Simulation summary

When rhombohedral GaLaO3 in R-3c (+1.2% biaxial strain in the (0001) plane) is calculated with GGA-PBE, the atomic volume is 12.4 A^3/atom. As measured, unstrained GaLaO3 (R-3c) has a volume of 11.91 Å³/atom (diffraction).

We ran PET-MAD-S 1.6 (machine-learned potential) on the cadmium zinc sulfide CdZnS₂ in P3m1 ((0001)-plane biaxial strain: +4.5%) and found that its E(ε) − E(0) is 29.47 meV per atom and its half-trace of the in-plane stress tensor (compression negative) is 4.502 GPa.

When the barium strontium hafnium oxide BaSrHf₂O₆ in Fm3̄m is calculated with PBE0@PBE, the calculated minimum direct band gap is 6.173 eV.

When the yttrium scandium aluminum nitride YSc₂AlN₄ in P1 (P1 ordering, 50% unlike pairs) is calculated with rev-vdW-DF2 (remark: doubtful: it includes the strain energy of another functional's geometry), the ΔHf is -1.81 eV/atom.

We ran GGA-PBEsol on the tungsten titanium oxide WTi₃O₈ in P2/m (under 2.5 GPa pressure) and found that its a-axis length is 4.659 angstrom, its b is 2.896 angstrom, its unit cell dimension c is 9.301 angstrom, its D_calc is 6.027 g/cm3, its mean NN distance is 1.934 angstrom and its distance from titanium to the closest atom in its first coordination shell is 1.903 angstrom.

We ran RPBE on α-silicon nitride in P31c ((112̄0)-plane biaxial strain: +0.5%) and found that its calculated minimum direct band gap is 4.848 eV. When unstrained Si3N4 (P31c) is measured, the optical gap is 5.6 eV (powder, diffuse reflectance edge).

We ran GGA-PBE on Mo2C in Pbcn and found that its a-axis length is 4.744 angstrom, its b is 6.069 angstrom, its unit cell dimension c is 5.224 angstrom, its D_calc is 9.004 g/cm3 and its mean NN distance is 2.099 angstrom. In experiments on it, a = 4.733, b = 6.029, c = 5.205 Å (orthorhombic beta phase, 300 K, Pbcn setting, powder XRD, on the paper's own axes) and the density is 9.18 g/cm³ (β, orthorhombic).

When Ti2N2O in Cmc21 is calculated with MACE-MPA-0 (machine-learned potential), the Voigt–Reuss–Hill shear modulus is 25.72 GPa, the Young's modulus (Voigt–Reuss–Hill average) is 68.69 GPa, the Poisson's ratio (Hill) is 0.335, the longitudinal wave velocity of the polycrystalline aggregate is 6.140 km s⁻¹, the transverse acoustic velocity vT in polycrystalline form is 3.056 km s⁻¹ and the Debye temperature (elastic) is 398.2 K.